Computed values

ordered Al0.5Ga0.5P0.5As0.5 [I2_12_12_1, #24]
functional: DFT (PBEsol)
crystallographic density D_x: 3.911 g/cm³
avg. NN distance r_NN: 2.393 Å
unit cell dimension a: 5.559 Å
cell length b: 5.561 Å
c-axis length: 22.26 Å

ordered Sc0.5In0.5N [P4/mmm, #123], uniaxial [100] strain of -1%
functional: PET-MAD-S 1.6 (machine-learned potential)
average volume per atom: 11.9 Å³ per atom

ordered AlAs0.25Sb0.75 [Cmmm, #65], pressurized to 6 GPa
functional: r2SCAN meta-GGA
average volume per atom: 19.3 Å³ per atom

Co2PdNi3 [P3m1]
functional: DFT-LDA
mean density of states in a window of roughly ±0.2 eV centred on E_F: 1.238 states/eV per atom
spin polarization near E_F: -72.20 %
maximum site-projected spin moment: 1.714 μB

ZrSiTe [P4/nmm, #129]
functional: DFT-LDA
remark: doubtful
mean density of states in a window of roughly ±0.2 eV centred on E_F: 0.153 states/eV per atom

AlCuLi2N2 [Pmn2_1, #31]
functional: PET-MAD-S 1.6 (machine-learned potential)
softest optical mode frequency at q = 0 (negative if unstable): 36.17 cm^-1

AuSbV2O7 [C2, #5]
functional: PET-MAD-S 1.6+D3(BJ) (machine-learned potential)
remark: without LO-TO splitting
highest-frequency Γ mode without LO–TO splitting: 960 cm^-1

K2InBiI6 [Fm-3m]
functional: DFT (PBEsol)
unit cell dimension a: 12.33 Å
crystallographic density D_x: 4.118 g/cm³
avg. NN distance r_NN: 3.319 Å
distance from iodine to the closest atom in its first coordination shell: 3.050 Å
longest center-to-vertex distance in the I coordination polyhedron: 3.117 Å

PtTaSe4 [P2/m, #10]
functional: rev-vdW-DF2
average volume per atom: 22.6 Å³ per atom

IrLaSi3 [I4mm, #107], (110)-plane biaxial strain: -2.25%, cell clamped out of plane
functional: DFT (PBEsol)
remark: without LO-TO splitting
highest-frequency Γ mode without LO–TO splitting: 417 cm^-1

NbSnTe4 [P-6m2, #187], pressurized to 4 GPa
functional: TPSS
mean density of states in a window of roughly ±0.2 eV centred on E_F: 0.885 states/eV per atom

ordered Sn0.5Si0.5 [F-43m, #216], -3% isotropic strain within the (111) plane
functional: GW (G0W0@PBE)
calculated E_g (direct): 1.274 eV

NiAs-type SnPt
functional: r2SCAN meta-GGA
average volume per atom: 20.4 Å³ per atom
experimental value: volume 19.81 Å³/atom (diffraction)

Mn3CrGe4 [R3, #146], uniaxial [0001] strain of -2.4%
functional: PET-OMat-S (machine-learned potential)
energy relative to the unstrained structure: 5.384 meV atom⁻¹
axial stress under uniaxial loading (tensile positive): -5.045 GPa

Ge3C [P3m1]
functional: GFN1-xTB (tight binding)
average volume per atom: 18.6 Å³ per atom

Zr8C3N5 [Cm]
functional: DFT (PBEsol)
unit cell dimension a: 10.79 Å
cell length b: 3.251 Å
c-axis length: 11.26 Å
crystallographic density D_x: 7.137 g/cm³
avg. NN distance r_NN: 2.283 Å
angle between the a and c axes of the conventional cell: 100.0 deg

SnO, two-dimensional structure, uniaxial strain of +4% in the sheet plane, transverse to the shortest primitive vector, no Poisson relaxation
functional: WC
directionally averaged hole effective mass (harmonic mean): 1.008 m_0
energy relative to the unstrained structure: 0.467 meV atom⁻¹
uniaxial membrane stress (negative in compression): 0.193 N/m

LiPdFeF6 [P-31c]
functional: PBE+U
net spin moment: 0.33 Bohr magnetons per atom

Cu7Ag2NiPt2 [Pmmm, #47], pressurized to 16 GPa
functional: PW91
remark: doubtful: the average over energy may be far from the value at the Fermi level itself, and can even change the other way
mean density of states in a window of roughly ±0.4 eV centred on E_F: 0.434 states/eV per atom

Chevrel-phase AgMo6S8
functional: DFT (PBE)
unit cell dimension a: 9.416 Å
c-axis length: 10.83 Å
crystallographic density D_x: 5.633 g/cm³
avg. NN distance r_NN: 2.423 Å
distance from sulfur to the closest atom in its first coordination shell: 2.408 Å
longest center-to-vertex distance in the S coordination polyhedron: 2.475 Å
experimental value: a = 9.31, c = 10.82 Å (powder, diffraction)

GeHfO3 [I4/m, #87], pressurized to 0.5 GPa
functional: DFT (PBE)
remark: doubtful
directionally averaged hole effective mass (harmonic mean): 1.566 m_0

MnNbN [I4_1md, #109], +1% isotropic strain within the (001) plane
functional: DFT (PBEsol)
relative change in the (001) interplanar spacing: -1.296 %

Tl3AsSe3 [R3m]
functional: DFT (PBE)
calculated electronic band gap: 0.85 eV
experimental value: band gap 1.3 eV

AlInAsN [Pmm2, #25]
functional: PET-MAD-S 1.6 (machine-learned potential)
remark: doubtful: it relaxed to a cell whose proportions differ from the given one's by over 8%; without LO-TO splitting
highest-frequency Γ mode without LO–TO splitting: 562 cm^-1